Simulation summary

r²SCAN predicts that ScWCo2B2 (Pmn21) has a volume per atom of 10.7 Å³ per atom.
GGA-PBE predicts that NiSc2Si (Pmn21) has a volume per atom of 17.7 Å³ per atom.
r²SCAN gives PtIr2La3 (R-3c) a volume per atom of 25.6 Å³ per atom.
r²SCAN predicts that CaNiBi (Pnma) has a volume per atom of 22.1 Å³ per atom.
r2SCAN+rVV10 gives RhTeBr (P3m1) a volume per atom of 25.1 Å³ per atom.
As measured, LiGeBO4 (I-4) has a volume of 9.99 Å³/atom (diffraction). GGA-PBE predicts that LiGeBO4 (I-4) has a volume per atom of 10.3 Å³ per atom.
r²SCAN gives Au2CsAs (Cmcm) a volume per atom of 33.4 Å³ per atom.
r2SCAN+rVV10 gives Cu2BaSiSe4 (I222) a volume per atom of 24.8 Å³ per atom.
As measured, P4O7 (P21/c) has a volume of 15.11 Å³/atom (diffraction). r2SCAN+D4 predicts that P4O7 (Cc) has a volume per atom of 14.5 Å³ per atom.
r2SCAN+rVV10 predicts that HfAg2Tl2Se4 (P42/nnm) has a volume per atom of 27.8 Å³ per atom.
r²SCAN gives BiPd2Li2 (R-3m) a volume per atom of 16.8 Å³ per atom.
r2SCAN+D4 gives C8H20NCl5 (P-42m) a volume per atom of 10.5 Å³ per atom.
r²SCAN gives Y2Rh3B2 (Cmcm) (no spin) a volume per atom of 15.7 Å³ per atom.
r²SCAN gives MoWO6 (R3m) a volume per atom of 14.1 Å³ per atom.
r2SCAN+U predicts that MnCa3SrO5 (R3m) has a volume per atom of 13.8 Å³ per atom.
r2SCAN+rVV10 gives Li5GeN3 (Pmmn) a volume per atom of 9.0 Å³ per atom.
r2SCAN+U gives FeZrF6 (P-1) a volume per atom of 15.4 Å³ per atom.
r²SCAN gives LuAgNa2Cl6 (P21/c) a volume per atom of 24.2 Å³ per atom.
Measurements on Nb2Ba3O8 (R-3m) find a volume of 17.29 Å³/atom (diffraction). r2SCAN+rVV10 predicts that Nb2Ba3O8 (Cm) has a volume per atom of 17.1 Å³ per atom.
r²SCAN gives VMgRb2Cl6 (Pmma) a volume per atom of 26.3 Å³ per atom.
r2SCAN+rVV10 gives As4Te3 (R-3m) a volume per atom of 27.1 Å³ per atom.
rev-vdW-DF2 predicts that LuOF (R-3m) has a volume per atom of 14.0 Å³ per atom.
r2SCAN+rVV10 gives LaAuSn (F-43m) a volume per atom of 27.8 Å³ per atom.
Experiment gives Zn2BaAs2 (Pnma) a volume of 23.19 Å³/atom (diffraction). r²SCAN gives β-Zn2BaAs2 (spin-paired calculation) a volume per atom of 23.0 Å³ per atom.
Experimentally, CdBa2As2 (Cmc21) has a volume of 32.18 Å³/atom (150 K, diffraction). r2SCAN+rVV10 predicts that CdBa2As2 (Cmc21) has a volume per atom of 32.3 Å³ per atom.
r²SCAN gives PdRb2F4 (P4/mmm) a volume per atom of 20.9 Å³ per atom.
r2SCAN+rVV10 gives CrNiO3 (R3c) a volume per atom of 9.2 Å³ per atom.
r2SCAN+rVV10 gives Cu2GeSe2S (Imm2) a volume per atom of 20.2 Å³ per atom.
r2SCAN+D4 predicts that LiYP2Se6 (P-31c) has a volume per atom of 25.5 Å³ per atom.
r²SCAN predicts that PbCl2·2H2O (Cm) has a volume per atom of 16.8 Å³ per atom.
GGA-PBE predicts that NbSiP (P4/nmm) has a volume per atom of 15.2 Å³ per atom.
r2SCAN+D4 predicts that C3NBr (P21/m) has a volume per atom of 18.8 Å³ per atom.